DFT results

PbB2Se4 in I422, (100)-oriented surface, 11.1 Å film
functional: r²SCAN
ionization potential (IP): 5.71 eV

V2CdBr6 in C2/m, sheet, 2 layers
functional: r²SCAN+D3(BJ)
remark: not the ground state
ionization potential (IP): 5.34 eV

ordered Sn0.25Si0.25Ge0.5 in P-3m1, (10-10)-oriented surface, 14.3 Å film, hydrogen-capped
functional: GGA-PBEsol
ionization potential (IP): 4.27 eV

α-AlCuBr4, (101)-oriented surface, 5.0 Å film
functional: HSE
ionization potential (IP): 7.20 eV

Pt3TeS2Se3 in Cm, sheet, 2 layers
functional: LDA
remark: doubtful
ionization potential (IP): 5.03 eV

TlLi2AsI6, (11-20) film, about 11 Å thick (on the ordered crystal's own axes), with Br for the outermost I
functional: TM
remark: doubtful: a label or description may not fit the structure that was computed
ionization potential (IP): 6.11 eV

MnCd4S4Se in I-4, (100)-oriented surface, 9.2 Å film
functional: GGA-PBEsol
ionization potential (IP): 5.03 eV

GaZn2AgS4 in I-42m, (100)-oriented surface, 11.0 Å film
functional: HISS
ionization potential (IP): 7.23 eV

clinopyroxene ScNaGe2O6, (001)-oriented surface, 8.0 Å film
functional: GGA-PBEsol
ionization potential (IP): 5.92 eV

ZrSe2 in P63mc, sheet, 4 layers
functional: r²SCAN+D3(BJ)
remark: doubtful
ionization potential (IP): 5.98 eV
experiment: ZrSe2 (P-3m1): ionisation energy = 6.12 eV (single crystal, (001) face, photoemission)

hexagonal LaH3O3, (0001)-oriented surface, 9.5 Å film
functional: GGA-PBEsol
ionization potential (IP): 5.73 eV

SnMnTl2Cl6 in R-3, (11-20)-oriented surface, 11.1 Å film
functional: HSE
remark: not the ground state
ionization potential (IP): 6.29 eV

NbBiO4 in Cmc21, (110)-oriented surface, 3.8 Å film
functional: GGA-PBEsol
ionization potential (IP): 6.91 eV

Ga3InAsSb3 in R3m, (11-20)-oriented surface, 10.8 Å film
functional: r²SCAN
ionization potential (IP): 4.82 eV

SrTeO4 in C2/c, (001) surface, 8.2 Å film
functional: N12
ionization potential (IP): 5.58 eV

GaSBr in Pmn21, sheet, 3 layers
functional: LDA
ionization potential (IP): 6.26 eV

AuFrSe in Cmcm, (100)-oriented surface, 14.6 Å film
functional: TASK
ionization potential (IP): 3.85 eV

ordered Sn0.25Si0.75 in Pmmn, (100)-oriented surface, 6.0 Å film, hydrogen-capped
functional: r²SCAN
ionization potential (IP): 4.97 eV

PbSbO2I, (110) film, about 11 Å thick (on the ordered crystal's own axes), with Cl for the outermost I
functional: HISS
ionization potential (IP): 6.62 eV

CuC4N2H4Cl2 in C2/m, sheet, 2 layers
functional: BEEF-vdW
ionization potential (IP): 5.90 eV

ZrTl2Br6 in R-3, sheet, 3 layers
functional: HISS+SOC
ionization potential (IP): 7.67 eV

RbCrVCl6 in P312, (11-20) surface, 12.4 Å film
functional: r²SCAN
ionization potential (IP): 5.36 eV

W2Mo3S9Se, neutral S vacancy (site 6 of 9) in a sheet, 30-atom cell
functional: GGA-PBEsol
remark: doubtful
ionization potential (IP): 5.70 eV

Ba4SbS2 in Cmcm, (110)-oriented surface, 8.9 Å film
functional: HSE
remark: doubtful: this k-mesh is coarse for a metal
ionization potential (IP): 1.96 eV